Computed values

Zr3HfO8 (zirconium hafnium oxide) in Amm2, -2% [100] uniaxial strain
functional: DFT-PBE
volume per atom: 11.4 A^3/atom

dihafnium sulfide in P63/mmc
functional: DFT-PBE
volume per atom: 19.5 A^3/atom

WCr3O8 (tungsten chromium oxide) in Cmmm, +0.8% isotropic strain within the (001) plane
functional: DFT-PBE
net spin moment: 0.66 μB/atom

Bi2Te2Se, sheet
functional: DFT (LDA)
electron effective mass: 0.08 m0

FeTaO4 in F222, +0.8% uniaxial strain along [100]
functional: DFT-PBEsol
maximum atom-resolved spin moment: 3.696 Bohr magnetons
E_strain: 0.629 meV atom⁻¹
uniaxial stress (tension positive): 2.182 GPa
experiment: unstrained FeTaO4 (P42/mnm): ordered moment = 2.96 μB (for Fe, 77 K)

Co2FeSi (cobalt iron silicide) in Fm-3m
functional: DFT-PBEsol
volume per atom: 10.7 A^3/atom

rocksalt lanthanum arsenide
functional: DFT (LDA)
bulk modulus B: 77 GPa
experiment: bulk modulus = 92 GPa

h-boron nitride, -2.4% isotropic strain within the (0001) plane
functional: DFT (LDA)
E_strain: 37.84 meV atom⁻¹
⟨σ∥⟩ (tension positive): -30.58 GPa

intermetallic CoPdCu in P3m1
functional: PW91
remark: doubtful: it includes the strain energy of another functional's geometry
formation energy: 0.09 eV atom⁻¹

PtSSe, sheet
functional: DFT (LDA)
remark: doubtful
EA: 5.06 eV

Sr2SnTiO6 (strontium tin titanium oxide) in I4/m
functional: DFT-PBEsol
volume per atom: 12.5 A^3/atom

tetragonal BaTiO3 in P4mm, at 8 GPa
functional: DFT-PBEsol
remark: doubtful; without LO-TO splitting
highest optical phonon frequency at Γ: 506 cm-1
experiment: BaTiO3 (P4mm) at ambient pressure: highest zone-centre phonon = 519 cm⁻¹ (polycrystal, Raman)

fluoroperovskite cesium calcium fluoride, +2% isotropic strain within the (001) plane
functional: PBE0@PBE
calculated E_gap: 10.01 eV

2H-WS2 in P63/mmc, at 0.5 GPa
functional: GFN1-xTB (tight binding)
volume per atom: 16.9 A^3/atom
experiment: WS2 (P63/mmc) at ambient pressure: volume = 17.68 Å³/atom (diffraction)

Ag2Te in I4/mmm
functional: WC
remark: doubtful: it includes the strain energy of another functional's geometry
energy difference ΔE with respect to the P21/c phase: 72.15 meV atom⁻¹

Ge4STe3 in Pm
functional: HSE06@PBE
calculated direct band gap: 0.679 eV

Ca6Bi3Br2Cl in P31m
functional: DFT-r2SCAN
remark: doubtful
harmonic mean of the directional hole effective masses: 0.703 m0

K4PbCSe in R3m
functional: PET-OMat-S+D3(BJ) (machine-learned potential)
remark: without LO-TO splitting
highest optical phonon frequency at Γ: 619 cm-1

In3AlSb4 (indium aluminum antimonide) in Cm, ordered, space group Cm, 33% unlike pairs
functional: DFT-r2SCAN
total energy with respect to the Cm configuration with 42% unlike-atom pairs: 0.666 meV atom⁻¹

CdHgBe2S4 (cadmium mercury beryllium sulfide) in P3m1, -0.75% [0001] uniaxial strain
functional: DFT-PBEsol
E_strain: 0.447 meV atom⁻¹
uniaxial stress (tension positive): -0.987 GPa

NbW3O8 (niobium tungsten oxide) in Cmmm
functional: DFT-PBEsol
density of states within about 0.4 eV of the Fermi energy: 0.322 states/eV per atom

Pd2SeTe, sheet
functional: RPBE
remark: doubtful
workfunction: 4.51 eV

In3GaSe3S in P3m1, -1% biaxial strain in the (0001) plane
functional: PBE+D3(BJ)
harmonic mean of the directional hole effective masses: 0.197 m0
E_strain: 1.519 meV atom⁻¹
⟨σ∥⟩ (tension positive): -0.883 GPa

V6GaSi (vanadium gallium silicide) in Pm-3, (001) biaxial strain, ε∥ = -4.5%, ε⊥ = 0
functional: DFT-PBEsol
calculated E_gap: 0.00 eV